compound, symmetry, system, functional, remark, result, experiment
YRuGa, Pnma, -, DFT-r2SCAN, -, rms electron velocity at the Fermi level 3.17 10⁵ m/s, -
CsNaAu, Cmcm, -, "r2SCAN, from the optical spectrum", -, "ωp,intra 2.08 eV", -
LiNiO2, C2/m, -, r2SCAN+U, -, formation energy -1.5 eV atom⁻¹, "LiNiO2 (R-3m): formation enthalpy = -593.2 kJ/mol (powder, 298 K, high-temperature oxide melt drop solution calorimetry)"
SmSI, Pmmn, temperature: 300, Boltzmann equation in r2SCAN+rVV10, -, "Tr(κL)/3 at 300 K from DFT (r2SCAN) and the Boltzmann transport equation 1.74 W/(m·K); κ_lat along the lowest-conductivity axis (T = 300 K, BTE, r²SCAN) 0.39 W/(m·K); κ_lat anisotropy (most conductive over least conductive direction) at T = 300 K in r2SCAN with a dispersion correction 6.3; r2SCAN+vdW average phonon linewidth-to-frequency ratio at 300 K 2.3 %; off-diagonal share of the lattice thermal conductivity at 300 K from r2SCAN Boltzmann transport 4 %", -
MgPdAl2, Cmcm, spin-unpolarized, DFT-r2SCAN, -, formation energy -0.5 eV atom⁻¹, -
BaNi2Ge2, Pnma, -, DFT-r2SCAN, -, density ρ 6.46 g/cm3; E_compound − E_competing phases -34 meV atom⁻¹; E_coh per atom 4.33 eV atom⁻¹; total DOS at the Fermi energy 0.36 per eV per atom, -
CaHg5Zn2, Immm, -, DFT-r2SCAN, -, mean atomic volume 23 Å^3/atom, -
LiPtAl2, Fm-3m, -, "phonons alone in r2SCAN, at 300 K", -, r2SCAN electron mean free path at 300 K 18.8 nm, -
Li2Sn2Te3, R-3m, -, r2SCAN+rVV10, -, density ρ 5.33 g/cm3; E_coh per atom 3.15 eV atom⁻¹, -
ScAl3C3, R-3m, -, r2SCAN+rVV10, -, net magnetization 0.0 μB per atom, -
dolomite-type BaTi(BO3)2, R-3, -, DFT-r2SCAN, -, highest Γ-point phonon frequency without LO–TO splitting 1233 cm-1; dominant Raman peak position (120–400 cm⁻¹ window) 376 cm-1; Raman scattering efficiency of the strongest peak in the 120–400 cm⁻¹ range 200.0 10⁻⁹ per cm and steradian; combined scattering efficiency of all Raman peaks from 120 to 400 cm⁻¹ (longitudinal optical phonons omitted) 391.0 10⁻⁹ per cm and steradian; area fraction of the most intense Raman band in the 120–400 cm⁻¹ range among all bands above 50 cm⁻¹ (excluding longitudinal modes) 27 %, -
WSBr4, I4, start: r²SCAN, G0W0@r2SCAN, -, lowest direct r2SCAN+G0W0 bandgap 2.91 eV; difference between the direct and fundamental band gaps (G0W0 from r2SCAN) 0.09 eV, -
NbMoO5(OH), P21, -, DFT-r2SCAN, -, net magnetization 0.0 μB per atom, -
rock-salt PbTe, Fm-3m, -, r2SCAN+rVV10, -, E_compound − E_competing phases -282 meV atom⁻¹, -
Rb2BaTa2O7, I4/mmm, -, "r2SCAN, of the electrons alone, at long wavelengths", -, n 1.993; birefringence Δn 0.129, -
Ag2SeO4, Fddd, -, DFT-HSE06, -, mean atomic volume 15 Å^3/atom, volume = 14.60 Å³/atom (diffraction)
MgGa2N2, R-3m, -, PBE0, -, net magnetization 0.0 μB per atom, -
FeBe3, P63/mmc, -, DFT-r2SCAN, -, net magnetization 0.5 μB per atom, -
Cs3KHBr5, P4mm, -, r2SCAN+rVV10, -, formation energy -1.7 eV atom⁻¹, -
TcAuZn2, P4/mmm, -, DFT-r2SCAN, the magnetic order is undecided, maximum local magnetic moment 0.62 μ_B; magnetization 0.00 T; absolute value of the spin polarization at EF 0.0 %; magnetic energy difference ΔE = E_other − EFM (lowest-energy other order) -1 meV per magnetic atom, -
La2WO6, Ccce, -, DFT-r2SCAN, -, net magnetization 0.0 μB per atom, -
YPt2Si, Pnma, -, DFT-PBE, -, density ρ 11.89 g/cm3; E_compound − E_competing phases -11 meV atom⁻¹; E_coh per atom 6.12 eV atom⁻¹; total DOS at the Fermi energy 0.41 per eV per atom, -
CuAlSi, F-43m, -, isotropic Eliashberg theory in PBEsol, -, superconducting critical temperature Tc from the isotropic Eliashberg equations 0.0 K, -
tetragonal AgI, -, -, "r2SCAN, of the electrons alone, at long wavelengths", -, birefringence Δn 0.042; n 2.258, "AgI (iodyrite, P63mc): size of the birefringence = 0.01 (single crystal, at 589 nm); AgI (phase not stated): refractive index = 2.22"